DFT results

Formula & Space group & System & Functional & Remark & Result & experiment \\
\hline
Br4 O4 Sc3 V1 & Fmm2 & - & r2SCAN+D3(BJ) & doubtful & mean electron mass 4.35 m_e & - \\
BaMgCu & P4/nmm & - & HSEsol & - & density of states within about 0.2 eV of the Fermi level 0.771 states/eV per atom & - \\
Au2 Cl1 Cs3 H1 Rb1 & Pm & - & HISS & - & theoretical band gap 3.08 eV & - \\
Ba1 Sn1 Sr1 & F4̄3m & - & hybrid DFT (HSE06) & - & density 4.081 g/cm³; mean distance to the nearest neighbour 3.568 Å; lattice constant a 8.239 Å; mean distance from the Sn site to its 8 nearest neighbours 3.568 Å & - \\
Au3 Rh1 Ti4 & I4/mmm & - & HSE12 & - & volume 15.9 Å³/atom & - \\
Mg1 Se2 Te1 Zn2 & P3m1 & - & HSE12s & - & theoretical band gap 1.52 eV & - \\
N3 Nb1 Ti2 & Immm & - & MS-B86bl & - & energy of formation -1.39 eV/atom & - \\
H1 Li1 Se1 & Amm2 & - & r2SCAN+rVV10 & - & energy of formation -0.63 eV/atom & - \\
Sc3 Te1 & Cmcm & - & DFT (LDA) & - & energy of formation -0.68 eV/atom & - \\
ordered Sr₀.₅Ca₀.₅Al₀.₅Ga₀.₅ & F4̄3m & - & DFT (r2SCAN) & - & volume 27.5 Å³/atom & - \\
As1 Cu1 Rb5 Sb1 & R3m & - & rev-vdW-DF2 & - & lowest optical phonon at the zone centre (negative if imaginary) 36.66 cm⁻¹ & - \\
ordered Hg₀.₅Zn₀.₅Se & I4̄2d & - & hybrid DFT (HSE06) & - & volume 26.0 Å³/atom & - \\
KRhSe2 & P-3m1 & - & EV93 & - & hole mass (harmonic mean over directions) 1.436 m_e & - \\
L10 NiFe & P4/mmm & +1% (110) biaxial strain & LDA+SOC & - & net moment 1.58 μB/atom & unstrained NiFe (alloy, Fm-3m): saturation moment per atom 1.64 μB (magnetic induction) \\
Pt3 Si3 Ti2 Zr1 & P3m1 & -2% (0001) biaxial strain & DFT (r2SCAN) & without LO-TO splitting & top optical phonon 333 cm-1 & - \\
In1 Ru2 Y3 & P4/mmm & - & hybrid DFT (HSE06) & - & lowest optical phonon at the zone centre (negative if imaginary) 69.92 cm⁻¹ & - \\
InAlSi2 & P4/mmm & - & r2SCAN-L & - & density of states within about 0.2 eV of the Fermi level 0.440 states/eV per atom; mean Fermi velocity 9.289 10⁵ m/s & - \\
Cs2 Mo1 O2 S2 & C2/c & -1.2% (001) biaxial strain & DFT (r2SCAN) & - & volume 28.6 Å³/atom & - \\
F1 La1 Te1 & P4/nmm & - & DFT-PBEsol & - & energy of formation -2.73 eV/atom & - \\
Mg1 N2 Ta1 & P4/mmm & - & hybrid DFT (HSE06) & - & density of states within about 0.2 eV of the Fermi level 0.147 states/eV per atom & - \\
Zn2AgB & R3m & - & PET-OMat-S (machine-learned potential) & - & lowest optical phonon at the zone centre (negative if imaginary) 67.50 cm⁻¹ & - \\
Au1 Cd1 Cs1 Te2 & Cmme & - & DFT (r2SCAN) & - & energy of formation -0.73 eV/atom & - \\
Ag2 Be1 S4 Si1 & I4̄ & - & DFT-PBEsol & - & energy of formation -0.58 eV/atom & - \\
Al3 N1 P2 & Imm2 & under 5 GPa pressure & DFT (r2SCAN) & without LO-TO splitting & top optical phonon 701 cm-1 & - \\